Task: estimate the r2SCAN result for a two-dimensional structure of Cl1 N1 Zr1 (+0.75% in-plane uniaxial strain perpendicular to the shortest lattice vector).
Answer: wavenumber of the lowest-lying optical phonon at the Brillouin zone centre (negative if imaginary) 120.9 1/cm

Task: estimate the GFN1-xTB (tight binding) result for Ge in Ia-3.
Answer: mean atomic volume 22.6 Å^3/atom
Experiment gives Ge (Fd-3m) a volume of 22.64 Å³/atom (298 K, diffraction).

Q: What does WC give for Cd2 Hg1 Mg1 Te4 in Cm (uniaxial [001] strain of +2.4%, laterally clamped)?
A: The computed lowest direct bandgap is 0.652 eV.

Q: What does PBE give for Al1 Co1 Nb1 in Amm2?
A: The mean atomic volume is 14.2 Å^3/atom.

Task: estimate the r2SCAN result for Pd1 Pt3 Si4 in Pm (shear strain of +2.4% between the [001] and [100] directions).
Answer: N(E) within ~0.2 eV of EF 0.219 states/eV per atom

Q: What does Tersoff (force field) give for GeSi11 in C2?
A: The bulk modulus B is 96 GPa.

Task: estimate the PBEsol result for Al1 Hf2 Zr1 in Pmm2 (+0.8% (010) biaxial strain).
Answer: N(E) within ~0.2 eV of EF 0.887 states/eV per atom, mean magnitude of the group velocity on the Fermi surface 2.674 10⁵ m/s, elastic strain energy 1.174 meV/atom and direction-averaged in-plane stress σip (positive for tension) 1.315 GPa

Q: What does EAM (force field) give for Al1 Cu1 in R-3m (+1% (10-10) biaxial strain)?
A: The elastic strain energy is 2.164 meV/atom and the direction-averaged in-plane stress σip (positive for tension) is 2.566 GPa.

Task: estimate the PBE+U result for Cu1 F4 O1 V1 in P21/c.
Answer: length of lattice vector a 5.423 Å, cell parameter along the b axis 4.885 Å, c-axis length 13.51 Å and β (conventional cell) 101.6 deg

Task: estimate the PBE+D3(BJ) result for In8 S1 Se6 Te1 in R3m.
Answer: direction-averaged hole mass mh (harmonic mean) 0.127 m₀, G_Hill 14.62 GPa, E_VRH 36.85 GPa, C11 62.75 GPa and C12 19.84 GPa

Q: What does PBE give for AlB2P2N in P3m1?
A: The crystal density is 3.052 g/cc, the ⟨dNN⟩ is 1.867 Å, the length of lattice vector a is 2.802 Å, the c-axis length is 9.964 Å and the mean distance between the nitrogen site and the 4 closest atoms is 1.658 Å.

Q: What does SevenNet-0 (machine-learned potential) give for O2 Sn1 in C2221?
A: The mean atomic volume is 23.7 Å^3/atom.
In the lab, O2 Sn1 (P42/mnm) shows a volume of 11.97 Å³/atom (diffraction).

Q: What does RPBE give for O4 Ti1 Zr1 in P-4m2 (at p = 2 GPa) (remark: doubtful)?
A: The direction-averaged hole mass mh (harmonic mean) is 1.177 m₀.

Q: What does MACE-MPA-0 (machine-learned potential) give for Cd1 Mg1 O6 Zn4 in P3m1?
A: The heat of formation is -1.68 eV per atom.

Q: What does optB88-vdW give for rock-salt GeS in Fm-3m?
A: The mean atomic volume is 20.8 Å^3/atom.
In experiments on GeS (Pnma), the volume is 20.54 Å³/atom (diffraction).

Task: estimate the r2SCAN result for Ga8 Ge1 O16 Sn1 in P-1 (-3% (010) biaxial strain).
Answer: longest Sn–neighbour distance in the first coordination sphere 2.059 Å and lattice strain perpendicular to the (010) planes 3.761 %

Q: What does rev-vdW-DF2 give for S3 Se1 Zr2 in P3m1?
A: The direction-averaged hole mass mh (harmonic mean) is 0.311 m₀.

Task: estimate the PBE result for Ag1 Al4 Cu11 in P-4m2 ((001) plane strained biaxially by +1.5%, remaining dimensions unchanged).
Answer: computed band gap Eg 0.00 eV

Task: estimate the vdW-DF-C09 result for B1 Ga1 N1 Sb1 in R3m.
Answer: N(E) within ~0.2 eV of EF 0.119 states/eV per atom

Q: What does PBEsol give for VMoN2 in P3m1?
A: The length of lattice vector a is 2.782 Å, the c-axis length is 10.91 Å, the crystal density is 7.947 g/cc, the ⟨dNN⟩ is 2.088 Å, the minimum distance from V to its nearest neighbors is 2.058 Å and the longest V–neighbour distance in the first coordination sphere is 2.082 Å.

Q: What does PET-OMAD-S (machine-learned potential) give for a two-dimensional structure of Ga1 S1 (same cell size and shape as GaSe) (remark: without LO-TO splitting)?
A: The top zone-centre optical mode is 325 1/cm.

Q: What does PBEsol give for MgTiGeO5 in Amm2 (-1.2% biaxial strain in the (010) plane)?
A: The electron effective mass m* is 1.05 m₀.

Q: What does PBEsol give for a sheet of CoTiO2Br2 (+1% uniaxial strain in its plane, at right angles to a shortest lattice vector)?
A: The computed band gap Eg is 0.00 eV.

Task: estimate the SevenNet-l3i5+D3(BJ) (machine-learned potential) result for SnTi2O6 in C2.
Answer: heat of formation -2.40 eV per atom